With HSE06, we obtain for Pt2Ge3Se5 [R-3m] a volume of 19.7 Å³/atom.
Calculations on Ba3GeO [Pm-3m] with LC-ωPBE yield a volume of 30.6 Å³/atom.
Calculations on LuAu2 [P6/mmm, #191] (+2.4% uniaxial strain along [0001]) with WC yield a volume of 20.6 Å³/atom.
Calculations on BaZnCu2P2 [P-3m1, #164] with SevenNet-0 (machine-learned potential) yield a volume of 18.2 Å³/atom.
Calculations on YbPo [Fm-3m, #225] with PBEsol yield a volume of 32.1 Å³/atom. In the lab, YbPo (Fm-3m) shows a volume of 35.00 Å³/atom (diffraction).
With rev-vdW-DF2, we obtain for SnTe2 [P63mc, #186] (+1.5% uniaxial strain along [0001]) a volume of 31.5 Å³/atom.
With PBEsol, we obtain for ordered Hf0.5Zr0.5Fe2 [F-43m, #216] (+2% uniaxial strain along [001]) a volume of 13.7 Å³/atom.
Calculations on ZnGaAlS4 [I-4] (+1.2% biaxial strain in the (001) plane) with MACE-MPA-0 (machine-learned potential) yield a volume of 21.9 Å³/atom.
Calculations on FeCoAs [P-62m, #189] with PBEsol yield a volume of 11.8 Å³/atom.
Calculations on MgGeP2 [Cm, #8] with PET-OMat-S (machine-learned potential) yield a volume of 23.1 Å³/atom.
Calculations on Mo4MnGaSe8 [F-43m, #216] (-1% biaxial strain in the (111) plane) with CHGNet 0.3.0 (machine-learned potential) yield a volume of 20.4 Å³/atom.
Calculations on BaRh2Sn [P63/mmc, #194] with PBEsol yield a volume of 24.6 Å³/atom.
With r2SCAN+rVV10, we obtain for GeC [P3m1, #156] (-3% biaxial strain in the (0001) plane) a volume of 12.0 Å³/atom.
With MACE-MPA-0+D3(BJ) (machine-learned potential), we obtain for ordered CuSr0.5Ca0.5MgSiN3 [C2, #5] a volume of 12.0 Å³/atom.
With r2SCAN+D3(BJ), we obtain for Tl2O [R-3m, #166] a volume of 22.9 Å³/atom. As measured, Tl2O (R-3m) has a volume of 22.51 Å³/atom (diffraction).
Calculations on Mo2TiSi2C5 [P3m1, #156] with PET-OMat-S (machine-learned potential) yield a volume of 12.0 Å³/atom.
With MACE-MPA-0+D3(BJ) (machine-learned potential), we obtain for dehydroxylated pyrophyllite (Al2Si4O11) [P-1, #2] a volume of 13.2 Å³/atom. When Al2Si4O11 (P-1) is measured, the volume is 13.06 Å³/atom (diffraction).
Calculations on anhydrous copper nitroprusside (FeCuC5N6O) (-0.8% biaxial strain in the (110) plane) with r²SCAN yield a volume of 19.3 Å³/atom.
With MACE-MPA-0 (machine-learned potential), we obtain for Fe3CoAl4 [P4/mmm, #123] (at 2 GPa) a volume of 11.5 Å³/atom.
Calculations on Pt3Ni4Ge4 [P3m1, #156] with PBEsol yield a volume of 13.9 Å³/atom.
Calculations on Sc4ZrAg [P4/mmm, #123] (+2.4% biaxial strain in the (001) plane) with MACE-MPA-0 (machine-learned potential) yield a volume of 23.5 Å³/atom.
With optB88-vdW, we obtain for IrNi7 [Fm-3m, #225] a volume of 11.4 Å³/atom.
With MACE-MPA-0 (machine-learned potential), we obtain for CsPrCdSe3 [Cmcm, #63] (-2% biaxial strain in the (001) plane) a volume of 33.4 Å³/atom. When unstrained CsPrCdSe3 (Cmcm) is measured, the volume is 32.43 Å³/atom (153 K, diffraction).
Calculations on ScBi3Sb2Se9 [P3m1] with vdW-DF2 yield a volume of 31.2 Å³/atom.